Calculated properties

We ran GGA-PBE on the lithium cobalt fluoride LiCoF4 (P2_1/c) (ε_[010] = -1%, uniaxial) and found that its lattice parameter along the a axis is 5.537 Å, its unit-cell edge length b is 4.689 Å, its unit-cell parameter c is 5.680 Å, its D_calc is 3.527 g/cm3, its mean NN distance is 1.924 Å and its minimum first-shell coordination distance d_min of F is 1.839 Å. As measured, LiCoF4 (P21/c) has a = 5.447, c = 5.54 Å (Guinier X-ray powder diffraction, on the paper's own axes).
We ran rev-vdW-DF2 on Sn2SiS4 (P21/c) (+1.5% uniaxial strain along [010]) and found that its lattice parameter along the a axis is 8.176 Å, its unit-cell edge length b is 8.373 Å, its unit-cell parameter c is 11.13 Å, its D_calc is 3.847 g/cm3, its mean NN distance is 2.303 Å and its minimum first-shell coordination distance d_min of Sn is 2.714 Å. In the lab, unstrained Sn2SiS4 (monoclinic, P21/c) shows a density of 3.869 g/cm³ (X-ray density).
We ran GGA-PBEsol on the zirconium tungsten carbide ZrWC2 (P-6m2) ((0001)-plane biaxial strain: +2.4%) and found that its DOS within ~0.2 eV of EF is 0.645 states/eV per atom, its Fermi velocity averaged over the Fermi surface is 2.947 10⁵ m/s, its E_strained − E_unstrained is 23.22 meV per atom and its average in-plane stress (σxx + σyy)/2 (tensile > 0) is 13.27 GPa.
When LiRhGa2 (Fm-3m) is calculated with WC, the DOS within ~0.2 eV of EF is 0.395 states/eV per atom and the Fermi velocity averaged over the Fermi surface is 8.125 10⁵ m/s.